At the vdW-DF2 level, Liᵢ⁰ in iridium tungsten oxide (IrWO₅) (Amm2) (periodic cell with 28 atoms) shows a density of states within about 0.4 eV of the Fermi level of 0.282 states/eV per atom.
At the PBEsol level, V(Ti)⁰ in titanium silicide (TiSi) (Cmmm) (periodic cell with 32 atoms) shows a density of states within about 0.4 eV of the Fermi level of 0.643 states/eV per atom.
At the PBEsol level, V(Cu)⁰ (site 2 of 2) in IrRhCu₆ intermetallic (P-6m2) (periodic cell with 24 atoms) shows a density of states within about 0.4 eV of the Fermi level of 0.858 states/eV per atom.
At the r2SCAN level, manganese platinum antimonide (MnPtSb) (F-43m) shows a density of states within about 0.4 eV of the Fermi level of 0.313 states/eV per atom, a spin polarisation near the Fermi level of 47.25 % and a largest spin moment on one atom of 4.125 μB. In the lab, it shows an ordered moment of 4.02 μB (for Mn, XMCD sum rules).
According to LDA, Mn2PtNi9 (Cmmm) has a density of states within about 0.4 eV of the Fermi level of 1.357 states/eV per atom, a spin polarisation near the Fermi level of -7.34 % and a largest spin moment on one atom of 2.874 μB.
At the PBEsol level, Fe(Mn) in manganese zinc sulfide (MnZnS₂) (P4/mmm) (1/8 substitution) shows a density of states within about 0.4 eV of the Fermi level of 0.392 states/eV per atom, a spin polarisation near the Fermi level of -26.49 %, a net spin moment of the cell of 33.94 μB and a largest spin moment on one atom of 3.893 μB.
According to WC, Al(Ge) (next to 1 Mo, 5 Si and 4 W) in W₂MoGe₂Si₄ (Cm) (1/6 substitution) has a density of states within about 0.4 eV of the Fermi level of 0.190 states/eV per atom.
At the PBE level, Ti2CN (R-3m) shows a density of states within about 0.4 eV of the Fermi level of 0.310 states/eV per atom.
According to rev-vdW-DF2, Ta(Si)⁰ (site 4 of 4) in TaSi₂C₃ (P3m1) (periodic cell with 48 atoms) has a density of states within about 0.4 eV of the Fermi level of 0.189 states/eV per atom.
According to rSCAN, In₂GaP₂Bi (P3m1) (with -1% equibiaxial strain parallel to (0001) in the ordered crystal's frame) has a density of states within about 0.4 eV of the Fermi level of 0.036 states/eV per atom.
At the RPBE level, Pb substituting for Al in ScAl2As3 (P-6m2) (12.5% Pb) shows a density of states within about 0.4 eV of the Fermi level of 0.322 states/eV per atom.
At the PBEsol level, SiSn (R-3m) shows a density of states within about 0.4 eV of the Fermi level of 0.258 states/eV per atom.
At the PBEsol level, V(Cl)⁰ (site 1 of 2) in a sheet of Sc₄COCl₄ (periodic cell with 20 atoms) shows a density of states within about 0.4 eV of the Fermi level of 0.373 states/eV per atom.
At the PBEsol level, N(C) in rock-salt TiC (Fm-3m) (1/16 substitution) shows a density of states within about 0.4 eV of the Fermi level of 0.172 states/eV per atom.
According to PBE, NbSi₂C₃ (I-4m2) (remark: doubtful) has a density of states within about 0.4 eV of the Fermi level of 0.392 states/eV per atom.
According to PBE, Sc(Ca) (next to 1 Bi, 8 Ca and 4 In) in Ca₄InBi intermetallic (P4mm) (1/16 substitution) (remark: doubtful) has a density of states within about 0.4 eV of the Fermi level of 0.780 states/eV per atom.
At the LDA level, hafnium titanium nitride (HfTiN) (Cmmm) shows a density of states within about 0.4 eV of the Fermi level of 0.483 states/eV per atom.
According to LDA, SnPtSe4 (P-3m1) has a density of states within about 0.4 eV of the Fermi level of 0.231 states/eV per atom.
At the PBEsol level, Ta substituting for Nb in TiNbCN (P4/mmm) (1 in 8) shows a density of states within about 0.4 eV of the Fermi level of 0.381 states/eV per atom.
At the PBEsol level, Gdᵢ⁰ in rock-salt GdSb (periodic cell with 32 atoms) shows a density of states within about 0.4 eV of the Fermi level of 0.592 states/eV per atom, a spin polarisation near the Fermi level of -60.99 %, a net spin moment of the cell of 118.5 μB and a largest spin moment on one atom of 6.940 μB.
At the PW91 level, Ga₂AlPSb₂ (P3m1) shows a density of states within about 0.4 eV of the Fermi level of 0.062 states/eV per atom.
At the vdW-DF-cx level, a neutral Ga-on-Cu antisite (site 1 of 2) in Cu6GaSn (P-6m2) (24-atom cell) shows a density of states within about 0.4 eV of the Fermi level of 0.263 states/eV per atom.
According to PBEsol, Zr(Ti) (site 1 of 2) in hafnium titanium nitride (Hf₂Ti₃N₅) (R-3m) (x_Zr = 16.7%) has a density of states within about 0.4 eV of the Fermi level of 0.354 states/eV per atom.
According to PBEsol, V(Ge)⁰ (next to 1 C) in Ge₃Si₃C₂ (R3m) (periodic cell with 32 atoms) has a density of states within about 0.4 eV of the Fermi level of 0.175 states/eV per atom.
At the PBE level, Na substituting for Hf in Ti2HfCN2 (P3m1) (1 in 4) shows a density of states within about 0.4 eV of the Fermi level of 0.289 states/eV per atom.
At the PBEsol level, In₄N₃As (Cm) shows a density of states within about 0.4 eV of the Fermi level of 0.100 states/eV per atom.
At the LDA level, Se(P) in barium platinum phosphide (BaPtP) (P2₁3) (1/16 substitution) shows a density of states within about 0.4 eV of the Fermi level of 0.395 states/eV per atom.
According to LDA, V(As)⁰ in NaCl-type AlAs (periodic cell with 54 atoms) (remark: doubtful) has a density of states within about 0.4 eV of the Fermi level of 0.316 states/eV per atom.
At the r2SCAN level, a neutral O vacancy in a sheet of NbO2 (under +1% of biaxial strain in its plane, 36-atom cell) (remark: doubtful) shows a density of states within about 0.4 eV of the Fermi level of 0.327 states/eV per atom.
According to r2SCAN, V(Ni)⁰ in nickel zinc germanide (Ni₂ZnGe) (Fm-3m) (periodic cell with 32 atoms) has a density of states within about 0.4 eV of the Fermi level of 0.480 states/eV per atom.
According to vdW-DF2, a neutral Ag vacancy in LaAgSb2 (P4/nmm) (32-atom cell) (remark: doubtful) has a density of states within about 0.4 eV of the Fermi level of 0.364 states/eV per atom.
According to revPBE, V(Al)⁰ in RuAl intermetallic (R-3m) (biaxially strained by +1% in the (111) plane, cell of 32 atoms) has a density of states within about 0.4 eV of the Fermi level of 0.858 states/eV per atom.